First-principles data

| compound | symmetry | system | expt. | functional | remark | result |
|---|---|---|---|---|---|---|
| NiPtFe | P3m1, #156 | under biaxial strain of +1.6% in the (11-20) plane, other dimensions fixed | - | DFT-PBEsol | - | magnetization M 1.26 μ_B/atom |
| H4NF | P63mc | -0.5% biaxial strain in the (0001) plane | unstrained H4NF (P63mc): highest zone-centre phonon 2876 cm⁻¹ (powder, Raman spectroscopy) | DFT-r2SCAN | without LO-TO splitting | highest phonon wavenumber at q = 0 (without LO–TO splitting) 3194 1/cm |